We ran PBE+D3(BJ) on Hf2SSe2Te (P3m1) (-2.4% biaxial strain in the (0001) plane) and found that its DOS within ~0.2 eV of EF is 0.241 states/eV per atom, its energy relative to the unstrained structure is 12.86 meV/atom and its ⟨σ∥⟩ (tension positive) is -3.467 GPa.
When Co2Ni5 (Immm) is calculated with LDA (VWN), the DOS within ~0.2 eV of EF is 1.285 states/eV per atom, the spin polarization around the Fermi energy is -74.02 % and the largest atomic spin magnetic moment is 1.643 μ_B.
When B2 CoTi is calculated with PBE, the DOS within ~0.2 eV of EF is 0.904 states/eV per atom, the average band velocity magnitude at EF is 3.395 10⁵ m/s, the spin polarization around the Fermi energy is 41.92 %, the largest atomic spin magnetic moment is 0.948 μ_B, the ħω_p (directional average) is 4.950 eV and the directionally averaged resistivity–mean free path product is 8.234 10⁻¹⁶ Ω m².
When rock-salt LaS (Fm-3m) (at 1 GPa) is calculated with rSCAN, the DOS within ~0.2 eV of EF is 0.539 states/eV per atom and the average band velocity magnitude at EF is 7.421 10⁵ m/s.
We ran PBEsol on LaRu2BiO6 (R32) and found that its DOS within ~0.2 eV of EF is 0.549 states/eV per atom, its spin polarization around the Fermi energy is -59.92 % and its largest atomic spin magnetic moment is 0.734 μ_B.
When AlTh2 (I4/mcm) is calculated with rev-vdW-DF2, the DOS within ~0.2 eV of EF is 1.022 states/eV per atom.
We ran PBEsol on fcc Ir (Fm-3m) and found that its DOS within ~0.2 eV of EF is 0.919 states/eV per atom, its average band velocity magnitude at EF is 7.843 10⁵ m/s, its G_VRH is 243.8 GPa, its Young's modulus (Voigt–Reuss–Hill average) is 605.2 GPa, its C11 is 648.7 GPa and its C12 is 259.8 GPa. As measured, it has a shear modulus of 209 GPa (fcc), a Young's modulus of 517 GPa, a C11 of 580 GPa (single crystal, 300 K) and a C12 of 242 GPa (single crystal, 300 K).
We ran LDA on CrN3NbTa (Imm2) and found that its DOS within ~0.2 eV of EF is 0.617 states/eV per atom, its spin polarization around the Fermi energy is 33.37 % and its largest atomic spin magnetic moment is 2.122 μ_B.
When BNSi2 (Pmm2) is calculated with LAK, the DOS within ~0.2 eV of EF is 0.151 states/eV per atom and the average band velocity magnitude at EF is 9.019 10⁵ m/s.
We ran SCAN on FeB-type NiY (at 5 GPa) and found that its DOS within ~0.2 eV of EF is 0.663 states/eV per atom.
We ran TPSS on Al4CuIr2Ni (Cmmm) and found that its DOS within ~0.2 eV of EF is 0.294 states/eV per atom.
When AuPtSn8 (C222) is calculated with PBEsol, the DOS within ~0.2 eV of EF is 0.416 states/eV per atom.